Calculated properties

Calculations on Cd3PAs [Cmme, orthorhombic] with DFT-PBE yield a calculated band gap of 0.00 eV.
Calculations on ZrSn2SSe5 [P3m1, trigonal] with DFT (LDA) (remark: doubtful: the gap is so narrow that the bands may be inverted) yield a CBM effective mass of 0.42 m_e.
Calculations on AlB5N4P2 [Amm2, orthorhombic] with GFN1-xTB (tight binding) yield a calculated band gap of 0.00 eV.
With rev-vdW-DF2, we obtain for MoWTe4 [C2/m, monoclinic] (+2.4% strain applied along the [010] axis) a calculated band gap of 0.72 eV.
Calculations on HfO2 [P4_2/nmc, tetragonal] with DFT-PBEsol yield a lattice parameter along the a axis of 3.565 Å, a c-axis lattice parameter of 5.144 Å, a mass density of 10.69 g/cm3, an average nearest-neighbor distance of 2.067 Å, a shortest Hf–neighbor distance in the first coordination shell of 2.067 Å and a longest Hf bond length in the first coordination shell of 2.067 Å. In experiments on HfO2 (phase not stated), the density is 10.2 g/cm³.
With DFT-PBE, we obtain for a sheet of MnI2 an ionisation energy of 5.28 eV.
With DFT-PBEsol, we obtain for Mg2GeSiO6 [Cc] (+1.2% biaxial strain in the (010) plane) a volume of 10.7 A^3/atom.
Calculations on VPtS2Se2 [P2/m, monoclinic] with PBE+D3(BJ) yield a volume of 18.8 A^3/atom.
With DFT-PBEsol, we obtain for FeNi3S8 [R-3, rhombohedral] a mean density of states in a window of roughly ±0.4 eV centred on E_F of 0.686 states/eV per atom.
With DFT-PBE, we obtain for Al7As4Sb3 [R3m, rhombohedral] a CBM effective mass of 0.09 m_e.
Calculations on PtReSe4 [P3m1, trigonal] (at 3 GPa) with DFT (LDA) yield a magnetic moment per atom of 0.14 μ_B/atom.
With DFT-PBEsol, we obtain for RbInS2 [I-42d, tetragonal] a reciprocal of the direction-averaged inverse hole effective mass of 0.760 m_e.
Calculations on MgHfTa2O8 [P2, monoclinic] with DFT-PBE yield a reciprocal of the direction-averaged inverse hole effective mass of 2.232 m_e.
With DFT-r2SCAN, we obtain for AgCl [Fm-3m, cubic] (fixed AgBr cell) a calculated direct band gap of 3.165 eV. In the lab, unstrained AgCl (Fm-3m) shows a smallest direct gap of 5.15 eV.
Calculations on Ir2GeSi [P2_1, monoclinic] (biaxially strained by +0.75% in the (001) plane) with PET-MAD-S 1.6 (machine-learned potential) yield an E(ε) − E(0) of 1.254 meV per atom and a ⟨σ_∥⟩ (tension positive) of 1.828 GPa.
Calculations on Cs2HfCdBr6 [P-3m1, trigonal] with RPBE (remark: without LO-TO splitting) yield a highest optical phonon frequency at Γ of 159 1/cm.
Calculations on L12 Co3Pt with SevenNet-l3i5 (machine-learned potential) yield a shear modulus (VRH average) of 99.87 GPa, a Young's modulus E in the Hill approximation of 257.9 GPa, an elastic tensor component C11 of 288.5 GPa, an elastic tensor component C12 of 164.2 GPa, an elastic tensor component C44 of 137.2 GPa and a Poisson's ratio (Voigt–Reuss–Hill average) of 0.291.
Calculations on Ti6AlSb [P-6m2] (at 7.5 GPa) with rSCAN yield a volume of 16.2 A^3/atom.
With MACE-MPA-0 (machine-learned potential), we obtain for orthorhombic BaI2 a volume of 44.3 A^3/atom. In experiments on it, the volume is 42.18 Å³/atom (diffraction).
Calculations on ReHfTe4 [P3m1, trigonal] with rev-vdW-DF2 yield a mass density of 8.714 g/cm3, an average nearest-neighbor distance of 2.794 Å, a lattice parameter along the a axis of 3.816 Å, a c-axis lattice parameter of 13.22 Å and a mean distance d_avg of the 6 nearest atoms from the Hf site of 2.867 Å.
Calculations on α-WP2 (biaxially strained by +1% in the (100) plane) with PET-OMat-S (machine-learned potential) yield a volume of 15.1 A^3/atom. Measurements on unstrained WP2 (C2/m) find a volume of 14.60 Å³/atom (diffraction).
Calculations on HfZrO4 [P-4m2, tetragonal] with vdW-DF-cx yield a CBM effective mass of 0.82 m_e.
With DFT-PBE, we obtain for In5GaP2Sb4 [Cm] (-2% biaxial strain in the (001) plane) a longest In bond length in the first coordination shell of 2.855 Å and a strain along the (001) plane normal of 1.231 %.
With DFT-PBEsol, we obtain for B2 TiRu [Pm-3m, cubic] a volume of 14.1 A^3/atom. When it is measured, the volume is 14.47 Å³/atom (diffraction).
Calculations on CaNi2Se4 [Fd-3m, cubic] with DFT-r2SCAN yield a calculated band gap of 0.00 eV.
With DFT-PBE, we obtain for ZrSnS4 [P-4m2, tetragonal] an enthalpy of formation of -0.77 eV atom⁻¹.
Calculations on NbRu2IrO8 [Imm2, orthorhombic] (at 10 GPa) with SCAN yield a mean density of states in a window of roughly ±0.4 eV centred on E_F of 0.438 states/eV per atom.
With DFT-PBE, we obtain for In2CuSn [C2/m, monoclinic] (at 0.5 GPa) a mean density of states in a window of roughly ±0.2 eV centred on E_F of 0.404 states/eV per atom and an average electron speed at the Fermi level of 10.93 10⁵ m/s.
With DFT-PBEsol, we obtain for Cu2NiSe3 [P-6m2, hexagonal] (at 3 GPa) (remark: doubtful: the smearing may have much effect on the result) a maximum site-projected spin moment of 0.000 μB.
Calculations on Ba10InAl10Pb [Pmm2] with DFT-PBEsol yield a mean density of states in a window of roughly ±0.4 eV centred on E_F of 0.572 states/eV per atom.
With MACE-MPA-0 (machine-learned potential), we obtain for BeZn3Te4 [Cm, monoclinic] (+1% strain applied along the [001] axis) an E(ε) − E(0) of 0.546 meV per atom and a uniaxial normal stress (compression negative) of 0.626 GPa.
Calculations on Cd5MnSe2Te4 [Cm] with MACE-MPA-0 (machine-learned potential) yield a shear modulus (VRH average) of 13.14 GPa and a Young's modulus E in the Hill approximation of 35.28 GPa.